KFe2Al9 (P6/mmm) by DFT-PBE -> net moment 0.00 μB per atom
ordered In0.5Ga0.5P (P3m1), using the InGaAs2 cell parameters by DFT-PBEsol (remark: without LO-TO splitting) -> top optical phonon 299 cm⁻¹ [experimental value: unstrained In0.5Ga0.5P (alloy, F-43m): highest zone-centre phonon = 372 cm⁻¹ (infrared transmission)]
NiFe (P4/mmm), +2.25% shear, axes [001] and [110] by DFT-PBE -> net moment 1.56 μB per atom [experimental value: unstrained NiFe (alloy, Fm-3m): saturation moment per atom = 1.64 μB (magnetic induction)]
ordered GaSe0.5S0.5 (P3m1) by PBE+D3(BJ) -> shear modulus (Hill average) 20.47 GPa, Young's modulus (Hill average) 50.84 GPa, elastic constant C11 100.5 GPa, elastic constant C12 27.66 GPa, elastic constant C13 11.48 GPa
Cd4S2TeSe (P1) by DFT (LDA) -> hole mass (harmonic mean over directions) 0.170 m_e
Ag2TlVO4 (Pmn2_1) by PBE+U -> volume 16.6 Å³ per atom
Pt3SSe5, freestanding sheet by DFT-HSE06 (remark: doubtful) -> ionization potential 6.15 eV
AuAsO2 (R-3m) by DFT-PBE -> volume 14.9 Å³ per atom